Calculations on strontium selenide (SrSe) [P6_3/mmc, #194] with HSE06 yield a calculated lowest direct bandgap of 3.454 eV. Measurements on SrSe (Fm-3m) find a smallest direct gap of 4.47 eV (single crystal, optical spectra).
Calculations on MgGa2SnN4 [I-42m] with TASK yield a mh* (harmonic average over directions) of 0.456 m0.
With PBEsol, we obtain for Ga2Al5P4Sb3 [R3m, #160] (under biaxial strain of +4.5% in the (11-20) plane, other dimensions fixed) a lowest zone-center optical phonon frequency (negative if imaginary) of 34.46 cm-1.
With HSE06, we obtain for MnPt5 intermetallic [Cmmm, #65] (under biaxial strain of +2% in the (010) plane, other dimensions fixed) a D(E) averaged from about 0.2 eV below to about 0.2 eV above EF of 0.440 states/eV per atom, a spin polarization ratio near the Fermi energy of 5.04 %, a highest spin moment of any atom of 4.397 Bohr magnetons, a strain energy of 17.03 meV atom⁻¹ and a mean in-plane stress σ∥ (positive = tensile) of 8.651 GPa.
Calculations on Cu2In4BiSbTe4 [C222, #21] with LDA yield a formation enthalpy of -0.16 eV/atom.
With PBEsol, we obtain for Zr3Ti3Si2P [P-62m, #189] a volume per atom of 16.7 A^3/atom.
With LDA, we obtain for CdSnAs2 [P-4m2] a formation enthalpy of -0.06 eV/atom. Measurements on CdSnAs2 (I-42d) find a formation enthalpy of -60.7 kJ/mol.
With PBEsol, we obtain for W3RuCN [C2, #5] (remark: doubtful: it relaxed to a cell whose proportions differ from the given one's by over 8%) a volume per atom of 11.9 A^3/atom.
With HSE06, we obtain for Ta5Rh2 intermetallic [I4/mmm, #139] a volume per atom of 16.9 A^3/atom.
With HSE06+BSE, we obtain for SiN2 [Pa-3, #205] (under uniaxial strain of +1.5% in the [110] direction, other dimensions fixed) a real part of the complex refractive index at 589 nm with excitonic effects of 2.358.
With vdW-DF2, we obtain for Co2AlSi [Fm-3m] a θD from elastic constants of 530.5 K.
With PBEsol, we obtain for iron cobalt boride (Fe3CoB2) [Fmm2, #42] a D(E) averaged from about 0.4 eV below to about 0.4 eV above EF of 0.824 states/eV per atom, a spin polarization ratio near the Fermi energy of -11.55 %, a shear modulus (VRH average) of 155.2 GPa, a Young's modulus (Voigt–Reuss–Hill average) of 391.6 GPa, an ω_max(Γ) of the simulation cell of 581.4 cm-1 and a highest spin moment of any atom of 1.830 Bohr magnetons.
Calculations on ordered Cs0.5Rb0.5K2TeH [I4/mmm, #139] (-3% [110] uniaxial strain) with AM05 yield a volume per atom of 32.5 A^3/atom.
Calculations on Mg3CuGa2Al3 intermetallic [P-62m, #189] with r2SCAN yield a phonon contribution to the basal-plane electrical resistivity at 300 K of 10.19 micro-ohm cm, a ρph(300 K) along c of 7.126 micro-ohm cm, an electron-phonon coupling parameter of 0.310 and an electron mean free path (EMFP) at 300 K of 15.33 nm.
Calculations on La2PtAgZn4 intermetallic [Amm2, #38] with HSE06 yield a volume per atom of 20.7 A^3/atom.
Calculations on cesium sodium gold oxide (Cs2NaAuO) [P4/mmm, #123] with MACE-MPA-0 (machine-learned potential) yield a lowest zone-center optical phonon frequency (negative if imaginary) of 16.10 cm-1.